Calculated properties

Q: What does GGA-PBEsol give for BaSrIn4O8 in P-31m?
A: The minimum optical phonon frequency ω_min at the Γ point (imaginary modes negative) is -153.5 cm^-1.

Q: What does HSE give for BeMg4S4Te in R3m, no. 160?
A: The theoretical band gap is 1.94 eV.

Q: What does AM05 give for rhombohedral bismuth ferrite?
A: The magnetization M is 0.00 μB per atom.
When BiFeO3 (perovskite) is measured, the saturation moment per atom is 0.01 μB (in a saturating field, 5 K, weak ferromagnetism of canted antiferromagnet, epitaxial film, SQUID magnetometry).

Q: What does HSE give for Ra2Mg4Se5S in C2?
A: The maximum zone-centre vibrational frequency of the computational cell is 297.0 cm^-1 and the E_mix (ref. RaMg2S3 and RaMg2Se3, both Immm) is 1.812 meV atom⁻¹.

Task: estimate the LDA result for KAuSe2 in P4/mbm, no. 127.
Answer: theoretical smallest direct gap 1.056 eV

Q: What does HSE give for Co6ZnGaSn4 in P6/mmm, no. 191 (with the lattice vectors of Co6ZnGaGe4) (remark: doubtful: the cells may be in different spin or electronic states, so their differences needn't come from the stated change)?
A: The DOS within ~0.4 eV of EF is 0.267 states/eV per atom and the largest local magnetic moment (spin contribution) is 1.197 Bohr magnetons.

Q: What does LDA give for Ag4AuSn in C2, no. 5 (under uniaxial strain of -2.4% in the [001] direction) (remark: doubtful)?
A: The strain-induced change in total energy is 3.375 meV atom⁻¹.

Task: estimate the HSE result for Nb6C2ON3 in Cm, no. 8 (under biaxial strain of -2.4% in the (001) plane).
Answer: theoretical band gap 0.00 eV

Q: What does r²SCAN give for HfRuIrAl in F-43m, no. 216 (under uniaxial strain of +1% in the [111] direction)?
A: The minimum optical phonon frequency ω_min at the Γ point (imaginary modes negative) is 170.8 cm^-1.

Task: estimate the PET-OMat-S (machine-learned potential) result for Mg5CdTe2SSe3 in Pmm2, no. 25.
Answer: formation energy per atom -0.96 eV per atom

Q: What does r²SCAN give for ZrTaMoSi6 in P2, no. 3?
A: The EPC constant λ is 0.405 and the mean free path of electrons at 300 K is 7.581 nm.

Q: What does LAK give for BaCdBiH in P3m1, no. 156 (with the lattice vectors of BaMgBiH)?
A: The theoretical smallest direct gap is 0.764 eV.

Task: estimate the evGW0@r2SCAN result for ordered Ge0.5Si2.5N4 in F-43m, no. 216 (external pressure of 6 GPa).
Answer: theoretical smallest direct gap 5.281 eV

Q: What does rVV10 give for ordered PtSe0.75S1.25 in P3m1, no. 156?
A: The single-crystal elastic constant C33 is 35.93 GPa, the single-crystal elastic constant C44 is 28.12 GPa and the Hill-averaged Poisson ratio is 0.236.

Q: What does vdW-DF2 give for CoTeI in Pmmn, no. 59?
A: The DOS within ~0.2 eV of EF is 0.583 states/eV per atom.

Q: What does optB86b-vdW give for antiperovskite Co3CuN?
A: The DOS within ~0.2 eV of EF is 1.342 states/eV per atom, the near-EF spin polarization is -65.28 % and the largest local magnetic moment (spin contribution) is 1.282 Bohr magnetons.

Task: estimate the PET-OMAD-S (machine-learned potential) result for YRu in Pm-3m, no. 221.
Answer: formation energy per atom -0.22 eV per atom

Q: What does HSE give for CaZnSn in F-43m?
A: The theoretical band gap is 0.00 eV.

Task: estimate the GGA-PBEsol result for Sn3Pb3Si2 in P3m1, no. 156 (remark: without LO-TO splitting).
Answer: highest optical phonon frequency at Γ 401 cm^-1

Q: What does vdW-DF-cx give for CaAgAsO4 in Cmcm, no. 63?
A: The theoretical smallest direct gap is 2.064 eV.

Task: estimate the HSE result for HfWRuC in P-6m2 (on the lattice of TiWRuC).
Answer: theoretical band gap 0.00 eV

Q: What does vdW-DF-cx give for Ta2Mo3IrAl2 in P4mm, no. 99 (remark: doubtful: it includes the strain energy of another functional's geometry)?
A: The formation energy per atom is -0.22 eV per atom.

Q: What does GGA-PBEsol give for ordered Mg0.5Hg0.5S in Cm, no. 8?
A: The average volume per atom is 21.7 A^3/atom.

Task: estimate the MS2 result for NbRh3 in Pm-3m, no. 221.
Answer: average volume per atom 14.4 A^3/atom
As measured, it has a volume of 14.34 Å³/atom (diffraction).